AuGd in Pnma, #62 by r2SCAN meta-GGA -> bulk modulus 86 GPa
SnSb$_2$Te$_4$ in R$\bar{3}$m, #166 by r2SCAN+rVV10 -> bulk modulus 33 GPa [expt.: bulk modulus = 31.6 GPa (300 K, high-pressure powder XRD)]
BeNbB in P6$_3$/mmc, #194 by GGA-PBE -> bulk modulus 227 GPa
Ta$_2$As in Pnma, #62 by r2SCAN meta-GGA -> bulk modulus 206 GPa
lanthanum aluminum germanide (LaAlGe) in I4$_1$md, #109 by r2SCAN meta-GGA -> bulk modulus 76 GPa
RbSrBi in P-62m by r2SCAN+rVV10 -> bulk modulus 21 GPa
sodium niobium oxide (NaNbO$_3$) in R3c, #161 by r2SCAN meta-GGA -> bulk modulus 119 GPa [expt.: NaNbO3 (Pbcm): bulk modulus = 157.5 GPa (298 K)]
Ti3Ru3BeGe2 in P-62m by r2SCAN meta-GGA -> bulk modulus 205 GPa